DFT results

1. Ca7Bi3O2 in I4/mmm: vdW-DF-C09 near-Fermi-level density of states (DOS, window half-width ≈ 0.4 eV) 0.466 states/eV per atom
2. Ta4Nb7 in P-1, under an applied pressure of 9 GPa: DFT-PBEsol near-Fermi-level density of states (DOS, window half-width ≈ 0.4 eV) 1.340 states/eV per atom
3. V2Pd in Cmcm: WC near-Fermi-level density of states (DOS, window half-width ≈ 0.4 eV) 1.104 states/eV per atom
4. Zn3N2 in C2/m: DFT (r2SCAN) near-Fermi-level density of states (DOS, window half-width ≈ 0.4 eV) 0.029 states/eV per atom
5. W2Pt2AlCu in P21/m, (001) biaxial strain, ε = -3%: DFT (LDA) near-Fermi-level density of states (DOS, window half-width ≈ 0.4 eV) 0.465 states/eV per atom
6. V3WGe8 in Immm: SOGGA11 near-Fermi-level density of states (DOS, window half-width ≈ 0.4 eV) 0.421 states/eV per atom
7. MnP-type IrSi: DFT-PBEsol near-Fermi-level density of states (DOS, window half-width ≈ 0.4 eV) 0.424 states/eV per atom
8. C12H12Br4CuN2 in P-1, (100) biaxial strain, ε = +1.6%: HSE06+D3(BJ) (remark: doubtful: a missing or small moment may come from starting with too little spin, or none) near-Fermi-level density of states (DOS, window half-width ≈ 0.4 eV) 0.065 states/eV per atom
9. CuAsSe4 in C2/c: MS-B86bl near-Fermi-level density of states (DOS, window half-width ≈ 0.4 eV) 0.215 states/eV per atom
10. YNi3 in R-3m: DFT-PBEsol near-Fermi-level density of states (DOS, window half-width ≈ 0.4 eV) 1.010 states/eV per atom, spin polarisation near the Fermi level -2.98 %, largest local spin magnetic moment μ_spin 0.042 μ_B [expt.: ordered moment = 0.057 μB (for Ni, neutron diffraction)]
11. SrY2S3 in P-3m1, started as P-3m1 (form 1): DFT (r2SCAN) near-Fermi-level density of states (DOS, window half-width ≈ 0.4 eV) 0.345 states/eV per atom
12. Hf3Nb4N7 in R-3m, under an applied pressure of 6 GPa: DFT-PBEsol near-Fermi-level density of states (DOS, window half-width ≈ 0.4 eV) 0.381 states/eV per atom
13. K2NaYb3S6 in C2/m: hybrid DFT (HSE06) (remark: doubtful: a missing or small moment may come from starting with too little spin, or none) near-Fermi-level density of states (DOS, window half-width ≈ 0.4 eV) 0.590 states/eV per atom
14. spinel MgTi2O4, uniaxial strain ∥ [111]: +2.4%: BEEF-vdW near-Fermi-level density of states (DOS, window half-width ≈ 0.4 eV) 0.640 states/eV per atom
15. NbWMn2 in Fm-3m: EV93 near-Fermi-level density of states (DOS, window half-width ≈ 0.4 eV) 1.087 states/eV per atom
16. TiAlO3 in Pnma, uniaxial strain ∥ [010]: +3%: DFT-PBEsol near-Fermi-level density of states (DOS, window half-width ≈ 0.4 eV) 0.422 states/eV per atom, spin polarisation near the Fermi level 97.26 %, largest local spin magnetic moment μ_spin 0.901 μ_B, total energy per atom referenced to zero strain 3.513 meV per atom, σ (uniaxial, tension positive) 4.346 GPa
17. Pd7AuAl8 in Cm: DFT-PBEsol near-Fermi-level density of states (DOS, window half-width ≈ 0.4 eV) 0.374 states/eV per atom
18. Mn2IrRh2PtAl2 in P-4m2, P-4m2 order with 67% unlike pairs: r2SCAN+rVV10 near-Fermi-level density of states (DOS, window half-width ≈ 0.4 eV) 0.230 states/eV per atom, spin polarisation near the Fermi level 56.59 %, largest local spin magnetic moment μ_spin 3.895 μ_B, energy relative to the P-4m2 ordering with 100% unlike pairs 9.238 meV per atom
19. Ag2CdSnSSe3 in Amm2: MS0 near-Fermi-level density of states (DOS, window half-width ≈ 0.4 eV) 0.271 states/eV per atom
20. CoPtNi6Si8 in Pm, -2% biaxial strain in the (001) plane: DFT-PBEsol near-Fermi-level density of states (DOS, window half-width ≈ 0.4 eV) 0.268 states/eV per atom, total energy per atom referenced to zero strain 7.902 meV per atom, ⟨σ_∥⟩ (tension positive) -4.868 GPa
21. V4MoSi3C8 in P3m1: hybrid DFT (HSE06) near-Fermi-level density of states (DOS, window half-width ≈ 0.4 eV) 0.324 states/eV per atom
22. HfTi2PdNi3P4 in Pm, (001) biaxial strain, ε = -1%: optB88-vdW near-Fermi-level density of states (DOS, window half-width ≈ 0.4 eV) 0.373 states/eV per atom
23. SrPtGe in P213: AM05 near-Fermi-level density of states (DOS, window half-width ≈ 0.4 eV) 0.271 states/eV per atom
24. Zr2PdAuGa2 in P-3m1, 25% unlike-species pairs, P-3m1 ordering: DFT (r2SCAN) near-Fermi-level density of states (DOS, window half-width ≈ 0.4 eV) 0.507 states/eV per atom
25. HfRhPb in Pnma, +0.75% uniaxial strain along [100]: DFT (r2SCAN) near-Fermi-level density of states (DOS, window half-width ≈ 0.4 eV) 0.531 states/eV per atom, total energy per atom referenced to zero strain 0.220 meV per atom, σ (uniaxial, tension positive) 0.544 GPa
26. Mo4GaTe4Se4 in F-43m, (001) biaxial strain, ε = -1.5%: DFT-PBEsol near-Fermi-level density of states (DOS, window half-width ≈ 0.4 eV) 0.604 states/eV per atom, total energy per atom referenced to zero strain 3.661 meV per atom, ⟨σ_∥⟩ (tension positive) -1.812 GPa
27. Ca2GaTe4 in P21/m, in the Ba2GaTe4 lattice: hybrid DFT (HSE06) near-Fermi-level density of states (DOS, window half-width ≈ 0.4 eV) 0.053 states/eV per atom
28. Nb3Mn5Co3Ga in P3m1: optB86b-vdW near-Fermi-level density of states (DOS, window half-width ≈ 0.4 eV) 1.233 states/eV per atom
29. Nb3SnS5Se3 in P3m1: DFT (LDA) near-Fermi-level density of states (DOS, window half-width ≈ 0.4 eV) 0.514 states/eV per atom
30. ordered Al2.5Ga1.5N3Sb in Cm: DFT (r2SCAN) near-Fermi-level density of states (DOS, window half-width ≈ 0.4 eV) 0.144 states/eV per atom
31. TaRu4Al3 in Cmmm: SG4 (remark: doubtful) near-Fermi-level density of states (DOS, window half-width ≈ 0.4 eV) 0.539 states/eV per atom
32. ordered Ge1.75Si0.25C in P3m1: HSE12 near-Fermi-level density of states (DOS, window half-width ≈ 0.4 eV) 0.119 states/eV per atom